[GGA-PBE] manganese tetrathiomolybdate (MnMoS4) (I-4, #82): E_f = -0.40 eV per atom
[r2SCAN+U] Ba2CoTaO6 (I4/mmm, #139): maximum magnetic moment on an individual atom = 2.99 μ_B, magnetisation μ0M = 0.00 T, ferromagnetic stabilization energy relative to the lowest competing magnetic order = -28.3 meV per magnetic atom
[rev-vdW-DF2] scheelite-type potassium metaperiodate: net magnetization = 0.00 μB per atom
[r²SCAN] Re6BC3 (P-6m2, #187): E_f = -0.11 eV per atom
[r2SCAN+rVV10] vanadyl trifluoride (VOF3) (I-4, #82): V/N = 12.4 Å³/atom [experiment: VOF3 (P21/c): volume 13.02 Å³/atom (183 K, diffraction)]
[r2SCAN+rVV10] HgCdSe2 (R3m, #160): V/N = 28.7 Å³/atom
[r²SCAN] LuMnNi4 (F-43m, #216): calculated density = 9.75 g/cm3, decomposition energy ΔEd (compound minus competing phases) = 5 meV/atom, cohesive energy of the solid = 4.72 eV per atom, density of states at the Fermi level = 0.82 per eV per atom
[r2SCAN with spin-orbit coupling] half-Heusler TaRhSn, temperature: 900, doping: 20: electron conductivity effective mass m*c (n = 10²⁰ cm⁻³, T = 900 K) = 0.55 m_e, peak thermoelectric power factor (PF) for electrons at 900 K with a constant relaxation time of 10 fs = 36.8 μW/(cm K²), (S²σ)_max for electron doping along the highest-PF axis (CRTA, τ = 10 fs, T = 900 K) = 36.8 μW/(cm K²), p-type conductivity mass at 900 K and a doping level of 10²⁰ cm⁻³ = 1.52 m_e, power factor S²σ at optimal hole doping at 900 K for a relaxation time of 10 fs = 144.4 μW/(cm K²), doping-optimized p-type power factor along the most favorable axis at 900 K for a 10 fs scattering time = 144.4 μW/(cm K²)
[r2SCAN+rVV10] CuMnO2(OH)2 (Cm, #8) (remark: the magnetic order is undecided): maximum magnetic moment on an individual atom = 2.44 μ_B, magnetisation μ0M = 0.33 T, ferromagnetic stabilization energy relative to the lowest competing magnetic order = -68 meV per magnetic atom
[r²SCAN] α-sodamide (Fddd, #70): V/N = 11.2 Å³/atom [experiment: volume 11.79 Å³/atom (diffraction)]
[r2SCAN+U+rVV10] CsVBr4 (P4/mbm, #127): V/N = 33.4 Å³/atom
[HSE] Rb4CO2(C2O4)2 (Amm2, #38): calculated direct gap Eg^dir = 4.84 eV